Simulation summary

Task: estimate the revPBE result for a neutral F_i center in cotunnite-type calcium hydride (calcium-rich, 24 atoms/cell) (remark: doubtful).
Answer: defect formation energy -3.03 eV

Q: What does DFT-PBEsol give for a P_Ge center (2-fold site) in orthorhombic SnSi3C2Ge2 (Pmm2, #25) (1 in every 8, with +3% equibiaxial strain parallel to (001) in the ordered crystal's frame)?
A: The substitutional energy is -0.17 eV.

Q: What does DFT-PBE give for the (11-20) surface of HfN (P63mc) (3.5 Å film)?
A: The DOS near EF (about ±0.2 eV) is 0.493 states/eV per atom.

Q: What does DFT-PBEsol give for the (001) surface of epsilon-FeSi (P213) (4.4 Å film)?
A: The γ_surf is 2.50 J m⁻².

Task: estimate the DFT-r2SCAN result for a neutral He_i center in titanium dioxide-II (Pbcn, #60) (24-atom host supercell).
Answer: computed largest gap near EF 2.968 eV and computed E_gap (HOMO-LUMO) 2.968 eV
When TiO2 (Pbcn) is measured, the optical gap is 3.18 eV (nanostructure, roughly, taken as an indirect gap, at an unstated temperature, by EELS and diffuse reflectance, on a nanocrystalline powder).

Task: estimate the DFT-PBE result for the (11-20) surface plane of rhombohedral Y3AlN4 (R-3m, #166) (8.3 Å thick).
Answer: EA 2.38 eV

Task: estimate the DFT (LDA) result for the (010) surface plane of orthorhombic Na5LiC6 (Imm2, #44) (6.1 Å thick).
Answer: VBM depth below vacuum 4.89 eV

Q: What does RPBE give for an In_Al center (next to 1 Ag and 4 Al) in orthorhombic La2AuAgAl6 (Cmm2, #35) (1 out of 18)?
A: The DOS near EF (about ±0.4 eV) is 0.286 states/eV per atom.

Q: What does DFT-PBE give for the (100) surface plane of tetragonal LaRhGe3 (I4mm, #107) (6.7 Å thick) (remark: doubtful)?
A: The DOS near EF (about ±0.2 eV) is 0.378 states/eV per atom.

Q: What does DFT-PBE give for orthorhombic CaAu2Si2 (Fmmm, #69)?
A: The DOS near EF (about ±0.4 eV) is 0.295 states/eV per atom.

Q: What does DFT-PBEsol give for a neutral Fe vacancy in NaFeAs (P4/nmm) (24-atom cell)?
A: The DOS near EF (about ±0.4 eV) is 0.610 states/eV per atom.

Task: estimate the HSEsol result for trigonal Cd6S5Se (P3m1, #156).
Answer: computed largest gap near EF 1.731 eV and computed E_gap (HOMO-LUMO) 1.731 eV

Q: What does GLLB-SC give for monoclinic BaSeS (Cc, #9) (remark: doubtful)?
A: The directionally averaged hole effective mass (harmonic mean) is 1.488 m_0.

Q: What does revPBE give for tetragonal GeCSi6O16 (P-4, #81) (remark: doubtful: it includes the strain energy of another functional's geometry)?
A: The energy of mixing ΔE_mix (reference states: GeSi3O8 and CSi3O8, both in space group P-4) is 0.414 meV per atom.

Q: What does revPBE give for a (110) thin film of CdZnTe2 (roughly 9 Å in thickness, outermost Te sites occupied by S)?
A: The EA is 4.22 eV.

Task: estimate the HSE06@PBE result for an isolated sheet of monoclinic Ge2SSe (P21/m, #11) (thickness of 2 layers).
Answer: computed minimum vertical band gap 1.836 eV
When bulk Ge2SSe (alloy, Pnma) is measured, the smallest direct gap is 1.38 eV (polarised absorption and photoreflectance).

Q: What does DFT-HSE06 give for a (0001) thin film of lutetium oxide (roughly 12 Å in thickness, outermost O sites occupied by S)?
A: The EA is 4.71 eV.

Q: What does PET-MAD-S 1.6+D3(BJ) (machine-learned potential) give for a neutral In_Ga center (site 2 of 3) in trigonal InGa3Al2N6 (P3m1, #156) (vs. pure elements, 36 atoms/cell)?
A: The defect formation energy is 1.40 eV.

Q: What does MACE-MPA-0 (machine-learned potential) give for the (11-20) surface of InScO3 (R3c) (5.5 Å film)?
A: The γ_surf is 1.27 J m⁻².

Task: estimate the r2SCAN+D4 result for the (100) surface plane of orthorhombic Ga5NP3As (Imm2, #44) (3.8 Å thick).
Answer: EA 4.26 eV

Q: What does DFT-PBEsol give for a C_B center in hexagonal YRu3B2 (P6/mmm, #191) (8.33% C doping)?
A: The DOS near EF (about ±0.4 eV) is 0.638 states/eV per atom.

Q: What does DFT (LDA) give for an isolated sheet of hexagonal boron nitride (P-6m2, #187) (thickness of 5 layers)?
A: The VBM depth below vacuum is 6.06 eV.

Task: estimate the DFT-PBE result for MoGeSi (I4mm).
Answer: formation energy -0.29 eV per atom

Task: estimate the HSE06@PBE result for a Ga_Si center (site 2 of 2) in tetragonal GeSi3O8 (P-4, #81) (1 out of 6).
Answer: computed largest gap near EF 4.476 eV, computed E_gap (HOMO-LUMO) 1.771 eV, total spin moment ms of the cell 1 Bohr magnetons and largest on-site spin moment 0.262 Bohr magnetons

Q: What does DFT-r2SCAN give for 2H-tungsten disulfide (remark: doubtful: it includes the strain energy of another functional's geometry)?
A: The formation energy is -0.90 eV per atom.
Experiment gives it a formation enthalpy of -259.41 kJ/mol (298 K).

Q: What does DFT-PBE give for the (010) surface plane of monoclinic AlBP2 (Cm, #8) (5.0 Å thick) (remark: doubtful: it includes the strain energy of another functional's geometry)?
A: The γ_surf is 0.97 J m⁻².

Task: estimate the MACE-MPA-0 (machine-learned potential) result for cubic Ba2ZrSnO6 (Fm-3m, #225).
Answer: θD^el 483.3 K

Q: What does MACE-MPA-0 (machine-learned potential) give for a P_S center (next to 3 Ta) in trigonal MoTaS2Se2 (P3m1, #156) (1 out of 8) (remark: doubtful: it includes the strain energy of another functional's geometry)?
A: The substitutional energy is 1.49 eV.

Q: What does DFT-HSE06 give for cubic Eu3Sb5O12 (I-43m, #217) (remark: doubtful)?
A: The computed largest gap near EF is 2.156 eV.

Q: What does PET-OMat-S (machine-learned potential) give for TaNbAsP (Imm2)?
A: The arithmetic mean of the Voigt and Reuss shear moduli is 100.1 GPa and the E_VRH is 253.8 GPa.

Q: What does DFT-PBE give for monoclinic Zr5Al2C3 (C2/m, #12)?
A: The DOS near EF (about ±0.4 eV) is 0.347 states/eV per atom.

Task: estimate the DFT-PBEsol result for a neutral Al vacancy in zinc-blende AlP (F-43m) (32-atom cell) (remark: doubtful: the moment doesn't fit the electron count, so bands are partly filled on this k-mesh).
Answer: total spin moment ms of the cell 1.889 Bohr magnetons and largest on-site spin moment 0.181 Bohr magnetons